When CdPt₃ in P6̄m2, No. 187 is calculated with PET-OMat-S (machine-learned potential), the volume per atom is 16.5 Å³/atom.
When AlFe₃V₂ in P4/mmm, No. 123 is calculated with DFT-PBEsol, the N(E) within ~0.4 eV of E_F is 0.889 states/eV per atom, the spin polarisation of the electronic states near the Fermi level is 31.10 % and the highest spin moment of any atom is 0.863 μB.
We ran OFR2 on InMg₃N in Pm3̄m, No. 221 and found that its N(E) within ~0.2 eV of E_F is 0.293 states/eV per atom.
When WVMoCr in P4mm is calculated with DFT (LDA), the N(E) within ~0.4 eV of E_F is 0.594 states/eV per atom.
When SnInSb in F4̄3m, No. 216 (in the unit cell of AgSnSb) is calculated with HISS+SOC, the computed E_gap is 0.00 eV.
When TlKRb₂I₄ in P2/m, No. 10 is calculated with DFT (LDA) (remark: without LO-TO splitting), the highest Γ-point phonon frequency is 120 cm⁻¹.
When NbTa2Mo3 in Amm2 is calculated with PET-OMAD-S (machine-learned potential), the formation energy per atom is -0.09 eV atom⁻¹.
When 1T-hafnium diselenide in P3̄m1, No. 164 (under +1.5% shear between [11̄00] and [0001]) is calculated with HSE06+D3, the computed E_gap is 1.13 eV. Measurements on unstrained HfSe2 (P-3m1) find a band gap of 1.1 eV.
We ran DFT-r2SCAN on AuLa₂LiO₂S₂ in P4̄m2, No. 115 (remark: without LO-TO splitting) and found that its highest Γ-point phonon frequency is 466 cm⁻¹.
We ran DFT-r2SCAN on CoZrMg in Cmcm, No. 63 and found that its volume per atom is 18.4 Å³/atom.
We ran DFT-r2SCAN on BaPd2P2 in P4/mmm (on the lattice of CaPd2P2) and found that its average nearest-neighbor distance ⟨d_NN⟩ is 2.532 angstrom and its Ba-site bond length averaged over the 16 nearest neighbours is 3.181 angstrom.
We ran HISS on ZnNiRhCa₂ in Imm2, No. 44 and found that its incompressibility is 68 GPa.
When VRu2Si in P4/mmm is calculated with DFT-PBEsol, the incompressibility is 280 GPa.
When Cu5Sn2 in P4/mmm is calculated with MACE-MPA-0 (machine-learned potential), the incompressibility is 96 GPa.
We ran DFT-HSE06 on MoVGe₄ in C2/m, No. 12 and found that its volume per atom is 14.6 Å³/atom.
We ran MS-PBEl on SnO2 in Cc and found that its formation energy per atom is -1.23 eV atom⁻¹. As measured, SnO2 (tetragonal, P42/mnm) has a formation enthalpy of -580.7 kJ/mol, or -2.006 eV/atom (298 K).